DFT results

LiN3 [R-3m] by HSE06@PBE → computed smallest direct gap 5.477 eV
beryllium telluride (BeTe) [F-43m] by HSEsol → computed smallest direct gap 4.466 eV; vs lab value: smallest direct gap 4.2 eV
3R-silver indium oxide, ε_biax = +4.5% in the (0001) plane, all other strains zero by HSE06@PBE → computed smallest direct gap 2.285 eV; vs lab value: unstrained AgInO2 (3-layer polytype, R-3m): smallest direct gap 3.0 eV (powder, diffuse reflectance)
wurtzite gallium nitride by GGA-PBEsol → computed smallest direct gap 1.901 eV; vs lab value: band gap 3.39 eV (300 K)
zinc-blende ZnS [F-43m], at 3 GPa by HSE06@PBE → computed smallest direct gap 3.584 eV; vs lab value: ZnS (zincblende, F-43m) at ambient pressure: band gap 3.7 eV (300 K)
pyrite-type ruthenium disulfide [Pa-3] by PBE0@PBE → computed smallest direct gap 2.651 eV; vs lab value: smallest direct gap 1.85 eV
T2-MgAl2C2 by GGA-PBE → computed smallest direct gap 2.920 eV
thallium indium disulfide-II by LDA (VWN) → computed smallest direct gap 0.923 eV; vs lab value: TlInS2 (layered, C2/c): smallest direct gap 2.58 eV (10 K, absorption and reflection spectroscopy)
hexagonal lanthanum oxysulfide, under 8 GPa by GGA-PBE → computed smallest direct gap 3.466 eV
vacancy-ordered double perovskite Rb2PtCl6 [Fm-3m] by HSE06@PBE → computed smallest direct gap 3.213 eV
InBN2 [P-4m2] by HSE06 → computed smallest direct gap 2.043 eV
iron diarsenide (FeAs2) [Pnnm], uniaxial strain ∥ [100]: +1.5% by LDA → computed smallest direct gap 0.439 eV
lithium fluoride (LiF) [Fm-3m], under 5 GPa by GW (G0W0 from PBE) → computed smallest direct gap 14.21 eV; vs lab value: LiF (NaCl structure, Fm-3m) at ambient pressure: band gap 13.6 eV
zinc-blende GaAs [F-43m] by GW (G0W0 from PBEsol) → computed smallest direct gap 1.188 eV; vs lab value: band gap 1.43 eV (zincblende)
InAl2BN4 [P-42m] by GLLB-SC → computed smallest direct gap 3.402 eV
ScGaN2 [P-4m2], cell parameters taken from ScAlN2 by GW (G0W0 from PBEsol) → computed smallest direct gap 4.018 eV